DFT results

Formula  Space group  measured  Method  Theoretical band gap [eV]
monoclinic RuO2 (ruthenia)  C2/m  RuO2 (P42/mnm): band gap 0 eV (a metal, no gap)  HSE06  0.83
triclinic Sn2GeF6  P-1  -  HSE06  4.34